Calculated properties

According to SevenNet-l3i5 (machine-learned potential), LaGaO3 (space group C2/m) has a volume of 15.3 A^3/atom. Experiment gives LaGaO3 (Pnma) a volume of 11.78 Å³/atom (diffraction).
According to GGA-PBEsol, Ag3CuCo2Sn2 (space group P-4m2) has a volume of 15.3 A^3/atom.
At the revPBE level, SnSi3C4 (space group Amm2) (+3% uniaxial strain along [001]) shows a volume of 12.2 A^3/atom.
At the PBEsol+D3(BJ) level, hexagonal Cd1 Pb1 S1 Se1 (space group P6̄m2, hexagonal) shows a volume of 30.5 A^3/atom.
At the GGA-PBEsol level, AgCu2Al3 (space group P2/m) shows a volume of 14.2 A^3/atom.
According to GGA-PBE, orthorhombic Nb1 O4 Ti1 (space group Cmmm, orthorhombic) (+3% uniaxial strain along [001]) has a volume of 11.5 A^3/atom.
At the GGA-PBE level, tetragonal Ba3 Hf1 O9 Ti2 (space group P4/mmm, tetragonal) shows a volume of 13.6 A^3/atom.
According to GGA-PBE, monoclinic As5 Mn3 Ni1 Sb3 (space group Pm, monoclinic) (remark: not the ground state) has a volume of 17.9 A^3/atom.
According to PET-OMat-S (machine-learned potential), α-aluminum oxide (at 9 GPa) has a volume of 8.4 A^3/atom. In experiments on Al2O3 (R-3c) at ambient pressure, the volume is 8.47 Å³/atom (300 K, diffraction).
According to SevenNet-0 (machine-learned potential), cubic Cu3 In1 (space group Pm3̄m, cubic) has a volume of 14.4 A^3/atom.
According to GGA-PBEsol, cubic Au4 F1 N1 (space group P4̄3m, cubic) (at 5 GPa) (remark: doubtful) has a volume of 17.7 A^3/atom.
According to Stillinger-Weber (force field), ZnTe (space group F-43m) has a volume of 28.4 A^3/atom. In experiments on it, the volume is 28.22 Å³/atom (diffraction).